DFT results

LaSi2NbO8 [I-4m2], (100) surface, 3.4 Å film by DFT (PBEsol) → calculated Eg (direct) 1.364 eV
wurtzite AlN [P63mc], (11-20) surface, 4.7 Å film by DFT (LDA) → EA 3.48 eV [experimental value: AlN (wurtzite, P63mc): electron affinity = 1.9 eV (298 K)]
AlCl3, neutral aluminum vacancy in a sheet, calculated in a cell of 32 atoms by DFT (r2SCAN) → net spin magnetic moment per cell 1 Bohr magnetons, largest atomic spin magnetic moment 0.399 Bohr magnetons
CdInAlO4 [R3m], Pb substituting for Al, 1 in 4 by AM05 (remark: doubtful) → net spin magnetic moment per cell 0.009 Bohr magnetons, largest atomic spin magnetic moment 0.002 Bohr magnetons
ZrTaW2Si8 [C222] by SCAN → electronic density of states near the Fermi level (within about 0.4 eV) 0.315 states/eV per atom
IrO4Pt [Cmmm], (100) slab, slab thickness = 6.4 Å by DFT (PBE) → work function φ 6.82 eV
ordered Zr0.5Ti0.5Si [Pmn21] by DFT (PBE) → a-axis lattice constant 3.729 Å, unit-cell parameter b 6.768 Å, lattice constant c 5.184 Å
Ga3SeTe2 [Cm] by MACE-MPA-0+D3(BJ) (machine-learned potential) → bulk modulus B 25 GPa
MgCuAl2 [Cmcm], neutral Mg vacancy, 32-atom cell, from the pure elements by r²SCAN+rVV10 (remark: doubtful: it includes the strain energy of another functional's geometry) → formation enthalpy 1.50 eV
Ni2Se2Tl [I4/mmm], (101) slab, slab thickness = 11.0 Å by DFT (PBEsol) → average nearest-neighbor distance 2.418 Å, z_max − z_min of the slab's atomic positions 10.35 Å, minimum distance between any two atoms 2.214 Å
GeLaPt2Si [P4/nmm], substitutional iridium impurity at the platinum site (4-fold site), 12.5% Ir-doped by DFT (PBE) → a-axis lattice constant 4.312 Å, lattice constant c 10.21 Å, ⟨d⟩ from the doped site to its 4 NNs 2.544 Å, relative change in volume per atom -0.778 %
rhombohedral BiI3 [R-3], sheet, 2 layers by DFT (LDA) → calculated Eg 2.36 eV [experimental value: BiI3 (6-layer polytype, R-3): band gap = 2.8 eV (film, 1 layer, scanning tunnelling spectroscopy)]
ordered GeSb2Se1.5Te2.5, neutral antimony vacancy (site 2 of 4) in a sheet, calculated in a cell of 28 atoms by SCAN (remark: doubtful) → work function φ 5.80 eV
cubic CsCdCl3 [Pm-3m] by HSE06@PBE → calculated Eg 2.91 eV [experimental value: CsCdCl3 (P63/mmc): optical gap = 4.75 eV (optical absorption)]
Al2InO6Sc [R3] by DFT (PBEsol) → CBM effective mass 0.40 mₑ
Al10CuLiO16 [P2/m] by DFT (PBEsol) → average distance d_avg from Li to the 6 nearest atoms 2.042 Å, average distance d_avg from Cu to the 6 nearest atoms 2.128 Å
ordered PbTe0.25S0.25Se0.5 [I4/mmm], (100) slab, slab thickness = 12.3 Å by r²SCAN+rVV10 → calculated Eg 0.90 eV
HfO8Sn3 [C2/m] by GW (G0W0@PBE) → calculated Eg 3.51 eV
hcp Ag [P63/mmc], (11-20) surface, 8.6 Å film by EAM (force field) → surface energy σ 1.01 J m⁻² [experimental value: Ag (Fm-3m): mean surface energy = 1.14 J/m² (crystal-vapour)]
Cd3S2Se [P3m1], (11-20) surface, 6.4 Å film by DFT (LDA) → IP 6.05 eV
Al2PAs [P3m1] by DFT (LDA) (remark: doubtful: it includes the strain energy of another functional's geometry) → formation enthalpy -0.54 eV per atom
Al2NiRu [P4/mmm], (110) slab, slab thickness = 4.2 Å by DFT (LDA) → electronic density of states near the Fermi level (within about 0.2 eV) 0.755 states/eV per atom
In2SeS [P3m1] by PBE+D3(BJ) → a-axis lattice constant 3.958 Å, lattice constant c 16.36 Å, density 5.100 g/cm³, average nearest-neighbor distance 2.598 Å, average interlayer distance d 8.178 Å
diamond (C), (110) slab, H-terminated 6.3 Å slab by DFT (PBE) → EA 1.04 eV
ordered Hf0.5Zr0.5AsBr [P2/m] by PBE+D3(BJ) → atomic volume 23.7 Å^3/atom
Na4O4Sn [P-1] by B3LYP → calculated widest gap in the density of states around EF 4.048 eV, calculated HOMO-LUMO gap 4.048 eV
Mg2S3Se3Zn4 [P3m1] by DFT (LDA) → calculated widest gap in the density of states around EF 1.424 eV, calculated HOMO-LUMO gap 1.424 eV
PbBr2 [Pnma], sheet, 3 layers by rev-vdW-DF2 (remark: doubtful) → hole eff. mass (directional harmonic avg.) 1.204 mₑ
Ge2Pt [Pnnm], (010) slab, slab thickness = 15.7 Å by rSCAN → work function φ 4.71 eV
ordered Mo0.75W0.25S1.25Se0.75 [P3m1], neutral selenium vacancy (site 2 of 3), calculated in a cell of 36 atoms by hybrid DFT (HSE06) → calculated widest gap in the density of states around EF 0.863 eV, calculated HOMO-LUMO gap 0.863 eV
AlInO3 [R3c], (11-20) slab, slab thickness = 7.7 Å by HSE06@PBE → EA 4.45 eV
Au2InSb [P21/m], (100) slab, slab thickness = 11.2 Å by DFT (PBE) → calculated Eg 0.00 eV